Simulation summary

[HSE06 hybrid DFT] Cs2Pb2Cl3Br3 (space group P-4m2), at 2 GPa: calculated bandgap = 1.98 eV; vs expt.: CsPbBr1.5Cl1.5 (alloy, Pnma) at ambient pressure: band gap 2.72 eV
[PET-OMAD-S (machine-learned potential)] ZnPb2 (space group I4/mcm): formation energy from the elements = 0.06 eV/atom
[DFT (PBEsol)] ordered Ta0.5Nb0.5NiAl2 (space group Cm), +2.25% biaxial strain in the (001) plane, other dimensions held: mean NN distance = 2.665 Å, minimum distance from Ni to its nearest neighbors = 2.628 Å, longest Ni bond length in the first coordination shell = 2.952 Å
[DFT (PBEsol)] hexagonal ZnS, -0.5% uniaxial strain along [0001]: energy relative to the unstrained structure = 0.296 meV per atom, σ_uniaxial (tensile > 0) = -0.650 GPa
[PET-OMat-S (machine-learned potential)] ordered Sc0.75In0.25N (space group C2/m), C2/m order with 46% unlike pairs: formation energy from the elements = -1.38 eV/atom
[PET-OMat-S (machine-learned potential)] ZrN (space group P63/mmc), on the lattice of NbN: B0 = 349 GPa; vs expt.: unstrained ZrN (Fm-3m): bulk modulus 248 GPa
[PET-MAD-S 1.6 (machine-learned potential)] Suzuki phase Li6MgF8: formation energy from the elements = -3.29 eV/atom
[DFT (PBE)] VCo6Sn2Ge4 (space group P6/mmm): formation energy from the elements = -0.06 eV/atom
[r2SCAN meta-GGA] CdSc2Te4 (space group I-4), -3% uniaxial strain along [001]: lattice parameter along the a axis = 6.482 Å, lattice parameter c = 12.38 Å, ρ = 4.549 g cm⁻³, mean NN distance = 2.805 Å, minimum distance from Cd to its nearest neighbors = 2.856 Å, longest Cd bond length in the first coordination shell = 2.856 Å
[r2SCAN meta-GGA] InGaZnO4 (space group R3m): volume = 11.6 Å³ per atom
[MACE-MPA-0 (machine-learned potential)] In3PAs2 (space group Pmm2): formation energy from the elements = -0.24 eV/atom
[DFT (PBEsol)] SnSiC2 (space group P3m1), +3% uniaxial strain along [1-100], other dimensions held: effective mass of electrons = 0.39 m₀
[MACE-MPA-0 (machine-learned potential)] CdAs2O6 (space group P-31m): B0 = 132 GPa
[DFT (PBE)] BC2N (space group P222_1): calculated minimum direct band gap = 2.120 eV
[DFT (PBE)] AuInSe2 (space group P3m1): average DOS within approximately ±0.2 eV of the Fermi level = 0.181 states/eV per atom
[HSEsol] Al8As7Sb (space group Pm), -1.2% uniaxial strain along [010]: calculated bandgap = 1.78 eV
[DFT-LDA] RhCo2 (space group C2/m): average DOS within approximately ±0.2 eV of the Fermi level = 1.564 states/eV per atom, spin polarisation near the Fermi level = -25.47 %, largest atomic spin magnetic moment = 1.754 Bohr magnetons
[HSE06@PBE] CaRh2O4 (space group Fd-3m), +4.5% shear strain between [001] and [110]: calculated minimum direct band gap = 2.974 eV
[DFT (PBEsol)] ordered ZnSe0.5Te0.5 (space group P2): minimum distance from Te to its nearest neighbors = 2.616 Å, longest Te bond length in the first coordination shell = 2.673 Å
[DFT (PBE)] Sr2CdAlBi4 (space group I-4m2), -4.5% biaxial strain in the (001) plane: volume = 30.7 Å³ per atom
[DFT (PBEsol)] Ni4Si3Ge (space group Pm), -3.6% biaxial strain in the (010) plane: lattice parameter along the a axis = 4.994 Å, cell parameter along the b axis = 3.518 Å, lattice parameter c = 5.383 Å, ρ = 6.875 g cm⁻³, mean NN distance = 2.268 Å, minimum distance from Ge to its nearest neighbors = 2.311 Å
[MACE-MPA-0 (machine-learned potential)] WC-type ZrTe, -0.75% biaxial strain in the (0001) plane: volume = 23.2 Å³ per atom; vs expt.: unstrained ZrTe (P-6m2): volume 23.68 Å³/atom (diffraction)
[DFT (PBEsol)] MnCoAs4 (space group P2/m): net spin moment = 0.14 μB per atom
[PW91] ordered W0.5Mo0.5O3 (space group P2_1), -0.75% uniaxial strain along [010] (remark: doubtful): effective mass of electrons = 0.52 m₀
[rSCAN] rutile GeO2 (space group P42/mnm), -3.6% uniaxial strain along [001], other dimensions held: calculated bandgap = 3.14 eV; vs expt.: unstrained GeO2 (rutile, P42/mnm): band gap 4.68 eV (10 K, optical absorption)
[DFT (PBE)] MnFe2CoNi8 (space group Pmm2), +2.4% uniaxial strain along [010]: calculated bandgap = 0.00 eV
[SevenNet-l3i5 (machine-learned potential)] KScAg4O4 (space group I-4m2): volume = 16.3 Å³ per atom
[PBEsol0] YScAlN3 (space group I4mm): calculated bandgap = 2.14 eV
[rigid-ion Morse (force field)] ordered Zr0.5Ti0.5O2 (space group I4_1/amd), +1% biaxial strain in the (100) plane: energy relative to the unstrained structure = 1.670 meV per atom, mean biaxial stress (tension positive) = 1.833 GPa
[PET-OMat-S (machine-learned potential)] TiGe (space group F-43m), on the lattice of SnGe (remark: without LO-TO splitting): maximum zone-center phonon frequency (no LO-TO splitting) = 178 1/cm
[HSE06 hybrid DFT] ordered BiSbS1.5Te1.5 (space group R3m): calculated minimum direct band gap = 0.618 eV
[WC] GeSb2Se4 (space group I-4m2): volume = 26.0 Å³ per atom